B2NAs (space group P-4m2, no. 115), -0.5% axial strain in the [001] direction | PBE | a-axis length 3.001 Å | lattice parameter c 4.284 Å | density 4.757 g/cm3 | mean distance to the closest neighbouring atom 1.786 Å | distance from nitrogen to the closest atom in its first coordination shell 1.720 Å | longest center-to-vertex distance in the N coordination polyhedron 1.720 Å
Cd6S3Se2Te (space group P2/m) | PBEsol | E_f -0.4 eV per atom
Sc5InN6 (space group P2/m, no. 10) | PBE | distance from nitrogen to the closest atom in its first coordination shell 2.213 Å | longest center-to-vertex distance in the N coordination polyhedron 2.345 Å
ordered Sc0.5Al0.5N (space group P4/mmm, no. 123), biaxial ε∥ = -1%, (110) plane | GW (G₀W₀@PBE) | calculated E_gap 1.7 eV
rock salt silicon carbide (space group Fm-3m, no. 225), +2.4% axial strain in the [111] direction | PBEsol | mean atomic volume 8 Å^3/atom [experiment: unstrained SiC (27-layer polytype, R3m): volume 10.34 Å³/atom (diffraction)]
Pb2HfSnO6 (space group Pmm2, no. 25) | PBE | calculated Eg (direct) 1.888 eV
Fe2CoPd (space group P4/mmm, no. 123), in the unit cell of Fe2CoNi | PBEsol | N(E) within ~0.4 eV of EF 1.202 states/eV per atom | spin polarization near EF 7.01 % | maximum atom-resolved spin moment 2.689 μB
PbCuHfO4 (space group I4mm, no. 107) | AM05 | mean atomic volume 13 Å^3/atom
NbWS2Se2 (space group P3m1, no. 156), under biaxial strain of +3% in the (0001) plane, other dimensions fixed | GFN1-xTB (tight binding) | N(E) within ~0.2 eV of EF 0.813 states/eV per atom | total energy per atom referenced to zero strain 16.78 meV atom⁻¹ | ⟨σ∥⟩ (tension positive) 4.685 GPa
V8CN (space group P4/mmm, no. 123), pressurized to 3 GPa | PBE | calculated E_gap 0.0 eV
LiBaGaF6 (space group P-31c, no. 163), -0.5% axial strain in the [0001] direction | SevenNet-0+D3(BJ) (machine-learned potential) | mean atomic volume 15 Å^3/atom
In2ZnSnO4 (space group P-3m1, no. 164) | PBE | E_f -1.0 eV per atom
ordered HgSe0.4Te0.6 (space group C2, no. 5) | SevenNet-0 (machine-learned potential) | mean atomic volume 35 Å^3/atom
Ga2NAs (space group P3m1, no. 156) | PBE | mean atomic volume 17 Å^3/atom
TaMoCo2Al4 (space group Pmm2, no. 25) | PBE (remark: not the ground state) | magnetization M 0.2 Bohr magnetons per atom
Nb2CN (space group R-3m) | PBEsol | a-axis length 3.128 Å | lattice parameter c 15.33 Å | density 8.122 g/cm3 | mean distance to the closest neighbouring atom 2.188 Å | distance from nitrogen to the closest atom in its first coordination shell 2.265 Å | longest center-to-vertex distance in the N coordination polyhedron 2.265 Å
Ca6AuIn (space group C2/m, no. 12) | PBE | calculated E_gap 0.0 eV
GeSi3C3Sn (space group P3m1), -1% uniaxial strain along [1-100] | PBEsol | a-axis length 3.328 Å | density 4.672 g/cm3 | mean distance to the closest neighbouring atom 1.961 Å
BiAgSeTe (space group R3m, no. 160) | PET-OMat-S+D3(BJ) (machine-learned potential) (remark: without LO-TO splitting) | ω_max(Γ) 132 cm-1
iron thiogallate (FeGa2S4), nanosheet, in-plane εxx = εyy = +0.75% | MACE-MPA-0 (machine-learned potential) | total energy per atom referenced to zero strain 0.723 meV atom⁻¹ | average in-plane stress (tensile positive) 1.007 N/m
PbZnSSe (space group P3m1, no. 156) | MACE-MPA-0 (machine-learned potential) (remark: without LO-TO splitting) | ω_max(Γ) 224 cm-1
PbSrHf2O6 (space group Pmm2, no. 25) | HSE06@PBE | calculated E_gap 4.7 eV
Al4Te2SeS (space group Cm, no. 8) | PBEsol | E_f -0.3 eV per atom
sulvanite-type copper tantalum sulfide | r2SCAN | a-axis length 5.495 Å | density 5.003 g/cm3 | mean distance to the closest neighbouring atom 2.325 Å [experiment: a = 5.514 Å (powder)]